Computed values

Task: estimate the DFT-HSE06 result for orthorhombic Au4InGaAl2S8 (Amm2).
Answer: computed lowest direct band-gap energy E_dir 1.169 eV and median of the optical transition energies 6.590 eV

Task: estimate the DFT-HSE06 result for monoclinic CaV2O6 (C2/m) (-1% [010] uniaxial strain).
Answer: volume per atom 15 Å³ per atom

Task: estimate the DFT-r2SCAN result for hexagonal NaLiB2C2 (P-6m2) (+3% strain along the [0001] axis, no transverse cell relaxation).
Answer: electron effective mass 1.14 m_0

Task: estimate the MS1 result for Mg3Pt3Al2 (Immm).
Answer: N(E) within ~0.2 eV of EF 0.281 states/eV per atom

Q: What does OFR2 give for MoNi5 (P-62m)?
A: The computed E_gap is 0.0 eV.

Q: What does DFT-r2SCAN give for Zr4Co (Ibam)?
A: The computed E_gap is 0.0 eV.

Q: What does HSE06+D3 give for C6H9BrN2Se2 (C2/c) (on the lattice of C6H9BrN2S2)?
A: The average nearest-neighbor distance ⟨dNN⟩ is 1.273 angstrom and the average nearest-neighbor distance at the 2-coordinate Se site is 1.880 angstrom.

Q: What does DFT (LDA) give for trigonal Cs2YScTe4 (P-3m1)?
A: The orientationally averaged effective hole mass (harmonic average) is 0.376 m_0.

Q: What does HSEsol+SOC give for CoGe2 (P42/mnm) (+2% biaxial strain in the (001) plane)?
A: The computed E_gap is 0.0 eV.
Experiment gives unstrained CoGe2 (phase not stated) a band gap of 0 eV (metallic, no gap).

Task: estimate the DFT-PBEsol result for ZnAl2SnN4 (I-42m).
Answer: K0 175 GPa

Task: estimate the SCAN result for BaAl2V2O8 (P-3) (on the lattice of BaAl2Zr2O8).
Answer: largest local magnetic moment (spin contribution) 0.995 μ_B

Task: estimate the DFT-r2SCAN result for cubic NaAu3HfTe4 (P-43m) (+2.4% equibiaxial strain in (001)).
Answer: volume per atom 32 Å³ per atom

Task: estimate the r2SCAN+rVV10 result for SnO (I4/m) (-2.4% biaxial strain in the (100) plane).
Answer: volume per atom 21 Å³ per atom
Experiment gives unstrained SnO (P4/nmm) a volume of 17.46 Å³/atom (diffraction).

Task: estimate the vdW-DF-cx result for In2GaAs3 (C2/m) (-1% biaxial strain in the (001) plane).
Answer: computed E_gap 0.0 eV

Task: estimate the SevenNet-l3i5 (machine-learned potential) result for Ti2WMoCo8 (P3m1).
Answer: K0 256 GPa

Task: estimate the DFT-r2SCAN result for cubic Ba2FeH6 (Fm-3m).
Answer: reflectivity R(λ = 589 nm) 14.52 %, index of refraction at 589 nm 2.229, extinction coefficient k at 589 nm 0.065, index of refraction at 193 nm 2.081 and extinction coefficient k at 193 nm 0.720